Computed values

compound; symmetry; case; theory; remark; net magnetic moment [μB/atom]; measured
Co2NiIn3; P4/mmm, #123; -; LDA; -; 0.16; -
WPt2Co; Cmmm, #65; -; PBEsol; -; 0.55; -
CaCoF6; R-3m, #166; -; PBEsol+SOC; -; 0.12; -
AgMn2InTe4; I-42m; +0.75% biaxial strain in the (001) plane; PBEsol; -; 0.00; -
Mn4Ni4BiSb3; P-43m, #215; -; HSE06; -; 1.40; -
PbRuTeO6; P312, #149; at 2.5 GPa; r2SCAN; -; 0.22; -
InMnVBr6; P312, #149; -; HSE06; -; 0.78; -
NaBVO4; I-4, #82; -; LDA+U; -; 0.14; -
Eu2Bi3; Immm, #71; -; r2SCAN; -; 2.75; -
CrCu3Te4; P-43m, #215; -; optB88-vdW; -; 0.13; -
anti-ThCr2Si2-type Gd2BiO2; -; +2% biaxial strain in the (001) plane; PBEsol; -; 2.79; -
Mn2FeCoAl8; I4/mmm; -; r2SCAN+SOC; -; 0.43; -
MgMoBr6; R-3; -; PBEsol; -; 0.25; -
Sc4HfTiIn6; I4/mmm, #139; +2.25% biaxial strain in the (001) plane; PBEsol; doubtful: two programs disagree under PBEsol; 0.12; -
α′-CoFe; -; -; r2SCAN+SOC; -; 2.41; saturation moment per atom = 2.42 μB (magnetization)
GdSH; P63/mmc, #194; -; HSE06; -; 2.33; -
Mn2FeSn; F-43m; -; SCAN; -; 2.34; Mn2FeSn (alloy, P63/mmc): saturation moment per atom = 1.045 μB (5 K, neutron powder diffraction)
MnOs2Al3; Cmmm, #65; -; LDA; -; 0.00; -
GeCu2O4; Fddd, #70; -; r2SCAN+D3(BJ)-ATM; -; 0.00; -
CrRh2Sn; I4/mmm, #139; -2% uniaxial strain along [110]; TM; -; 0.00; -
Cd4MnSeTe4; R3m, #160; -; PBEsol; not the ground state; 0.50; -
AcCuF6; C2/m, #12; at 7.5 GPa; r2SCAN; -; 0.00; -
CuSiSO2; Pmc21; -; vdW-DF-C09; doubtful: the run may have ended in a false, metastable or unconverged electronic or spin state; 0.00; -
CaNi4O8; R-3m, #166; -; r2SCAN; -; 0.15; -
Ba2SrMn2O8; R-3m; -; r2SCAN; -; 0.31; -
ReFe4; I4/mmm, #139; -; rVV10; -; 1.77; -
NdTeSe2O; P4/nmm, #129; -; PBEsol; -; 0.58; -
TiPdTe4; P-3m1, #164; on the lattice of PtPdTe4; OFR2; -; 0.07; -
Fe3CoMn2; P4/mmm, #123; at 10 GPa; PBEsol+SOC; doubtful; 0.41; -
PdNi2Ga; P4/mmm, #123; -; HSEsol; -; 0.32; -
MnZn3Te4; P-42m, #111; +0.8% biaxial strain in the (110) plane; LDA; -; 0.00; -
WCu3; Pm-3m, #221; on the lattice of WRu3; N12; -; 0.00; -